Calculated properties

When AlSb [F-43m] (-1.5% uniaxial strain along [110]) is calculated with HSEsol, the calculated Eg^dir is 2.282 eV. As measured, unstrained AlSb (F-43m) has a smallest direct gap of 2.22 eV. We ran hybrid DFT (HSE06) on trigonal ordered AlP0.5Sb0.5 [P3m1] (biaxial ε∥ = -3%, (0001) plane) and found that its calculated Eg^dir is 0.970 eV. We ran DFT-PBEsol on rhombohedral KNbO3 [R3m] (+0.5% uniaxial strain along [0001]) and found that its calculated Eg^dir is 3.014 eV. We ran HSE06@PBE on trigonal B2NP [P3m1] (+2.4% uniaxial strain parallel to [1-100]) and found that its calculated Eg^dir is 1.526 eV. We ran r2SCAN0 on α-B [R-3m] (biaxial ε∥ = -2%, (0001) plane) and found that its calculated Eg^dir is 2.647 eV. As measured, B (amorphous) has a smallest direct gap of 1.38 eV (film, from spectral dependence of imaginary permittivity, optical constants). When rock-salt PbSe [Fm-3m] is calculated with GW (G0W0 from PBE), the calculated Eg^dir is 0.594 eV. Measurements on it find a smallest direct gap of 0.29 eV (rocksalt, 300 K). When 2H-SiC [P6_3mc] (at 4 gigapascals) is calculated with DFT (r2SCAN), the calculated Eg^dir is 4.527 eV. Experiment gives SiC (3C, F-43m) at ambient pressure a smallest direct gap of 6.0 eV (298 K). When B4C3 [R-3m] is calculated with vdW-DF-cx, the calculated Eg^dir is 2.218 eV. When rhombohedral GaBAs2 [R3m] (biaxial ε∥ = -2.25%, (0001) plane) is calculated with DFT (LDA) (remark: doubtful: the gap is so narrow that the bands may be crossed or inverted), the calculated Eg^dir is 0.526 eV. When c-BAs (at 12 gigapascals) is calculated with GW (G0W0 from PBEsol), the calculated Eg^dir is 4.218 eV. Measurements on BAs (F-43m) at ambient pressure find a smallest direct gap of 4.12 eV (298 K, ellipsometry). When tetragonal TiSi3C4 [P-4m2] (biaxial ε∥ = +2%, (001) plane) is calculated with HSEsol, the calculated Eg^dir is 2.229 eV. We ran HSE06@PBE on tetragonal Ca2ZnN2 (calcium zinc nitride) [I4/mmm] (biaxial ε∥ = -0.8%, (001) plane) and found that its calculated Eg^dir is 2.004 eV. Measurements on unstrained Ca2ZnN2 (crystalline Ca2ZnN2, I4/mmm) find a smallest direct gap of 1.9 eV (powder). We ran GW (G0W0 from PBE) on Na3As-type Li3P (biaxial ε∥ = -1%, (0001) plane) and found that its calculated Eg^dir is 2.949 eV. We ran HSEsol on LaCl3 [Fm-3m] and found that its calculated Eg^dir is 4.122 eV. In experiments on LaCl3 (P63/m), the optical gap is 6.53 eV (10 K, luminescence excitation spectrum). We ran HSE06@PBE on chalcopyrite NaPN2 [I-42d] (biaxial ε∥ = +3%, (001) plane) and found that its calculated Eg^dir is 6.175 eV. We ran DFT-PBEsol on zinc-blende AlAs [F-43m] and found that its calculated Eg^dir is 1.897 eV. Experiment gives it a smallest direct gap of 3.02 eV (298 K, at zone centre). When wurtzite ZnS [P6_3mc] (under biaxial strain of +2.25% in the (0001) plane, other dimensions fixed) is calculated with DFT (r2SCAN), the calculated Eg^dir is 2.607 eV. When unstrained ZnS (2H, P63mc) is measured, the band gap is 3.91 eV (2 K, gap at Gamma). We ran HSE06@PBE on elpasolite Cs2AgBiCl6 and found that its calculated Eg^dir is 3.878 eV. When tetragonal SiS2 (under biaxial strain of -4.5% in the (001) plane, other dimensions fixed) is calculated with DFT-PBEsol, the calculated Eg^dir is 2.422 eV. When trigonal BaMg2Sb2 (barium magnesium antimonide) [P-3m1] (at 1.5 gigapascals) is calculated with GW (G0W0 from PBE), the calculated Eg^dir is 2.149 eV. We ran GW (G0W0 from PBEsol) on zinc-blende BP (-2.4% uniaxial strain parallel to [111]) and found that its calculated Eg^dir is 4.018 eV. As measured, BP (F-43m) has a smallest direct gap of 4.25 eV (film, photo- and electroreflectance). We ran DFT-PBEsol on rhombohedral KYS2 (potassium yttrium sulfide) [R-3m] and found that its calculated Eg^dir is 2.877 eV. We ran DFT-PBEsol on Al2AsSb [P-4m2] and found that its calculated Eg^dir is 0.619 eV. We ran DFT-PBEsol on rock-salt SrS [Fm-3m] and found that its calculated Eg^dir is 2.762 eV. Experimentally, it has a smallest direct gap of 4.83 eV (NaCl structure, 2 K, at X).